First-principles data

Formula & Symmetry & Case & Theory & Remark & Theoretical Eg [eV] & experimental value \\
\hline
CsRbH2I4 & I422 & - & r²SCAN & - & 4.23 & - \\
SnGaKS₄ & #82 & under biaxial strain of -1.5% in the (001) plane & r²SCAN+D3(BJ) & - & 3.05 & unstrained SnGaKS4 (cubic, Pa-3): band gap 2.1 eV \\
FrRbTiCl6 & F-43m & - & DD-r²SCANH & - & 5.26 & - \\
CdZr₂C & #194 & using the Zr₂InC cell parameters & mBEEF & - & 0.00 & - \\
AuCo₂Fe₂Ti & #44 & under biaxial strain of +1% in the (001) plane & rev-vdW-DF2 & doubtful & 0.00 & - \\
zinc metavanadate & #38 & under biaxial strain of -1% in the (001) plane & HSE & - & 3.22 & unstrained ZnV2O6 (C2/m): band gap 2.09 eV (powder, diffuse reflectance) \\
Sr3Ti2SnO9 & P-3m1 & -2.4% uniaxial strain along [11-20] & evGW@r²SCAN & - & 5.36 & - \\
PdCu₂Ir₂ & #12 & - & GGA-PBEsol & - & 0.00 & - \\
Sn2TaSe4Te2 & P3m1 & - & r²SCAN+D3(BJ) & - & 0.00 & - \\
In₂GaAsBi₂ & #44 & - & HSE & - & 0.00 & - \\
Cd5S2Se3 & Imm2 & - & HSE & - & 1.66 & - \\
Ga₂Ca₃As₄ & #15 & - & HSE & - & 1.21 & - \\
Al₂CuV & #123 & - & HSE & - & 0.00 & - \\
Ga₂MgSiN₄ & #121 & - & HSE & - & 4.21 & - \\
Ca₂SrF₆ & #162 & under biaxial strain of +0.8% in the (0001) plane & HSE & - & 8.74 & - \\
Sr4Ga6O12Te & I-43m & - & PBEsol+D3(BJ) & - & 2.07 & - \\
Hg₃SSe₂ & #156 & 2 GPa & HISS & - & 0.38 & - \\
NiCoPd₂Ca₂P₄ & #21 & - & HISS & - & 0.00 & - \\
GaSeBr & P21/m & - & LDA & - & 1.45 & - \\
AuAg₃Se₂ & #155 & - & r²SCAN+SOC & doubtful: the gap is so narrow that the bands may be crossed or inverted & 0.14 & AuAg3Se2 (I4132): band gap 0.9 eV (powder, diffuse reflectance) \\
CdSiN₂ & #119 & using the CdCN₂ cell parameters & LDA & - & 0.00 & - \\
RbH₂SI & #51 & - & HSE & - & 4.80 & - \\
C₂SiGe₃ & #8 & - & HSE12s & - & 0.00 & - \\
SnCu₂Te₃ & #44 & under biaxial strain of -1.6% in the (001) plane & r²SCAN & - & 0.00 & - \\
Mo₂Si₃C₅ & #160 & - & HSE & - & 0.00 & - \\
scheelite-type hafnium silicate & #88 & - & HSE & - & 6.65 & HfSiO4 (amorphous): band gap 6.0 eV \\
ScSb₃Ga₄O₁₂ & #3 & - & HSE & - & 2.92 & - \\
Al₂NaLiS₄ & #82 & using the LiAgAl₂S₄ cell parameters & HSE & - & 4.77 & - \\
Be₄GeSn & #166 & - & GGA-PBEsol & - & 0.00 & - \\
Ra2ZnWO6 & Fm-3m & - & HISS & - & 5.29 & - \\
Zr7Cr & Cmmm & - & HSE & - & 0.00 & - \\
CdZnTe₂ & #115 & superlattice, 3/3 stacking & DD-r²SCANH & - & 2.04 & - \\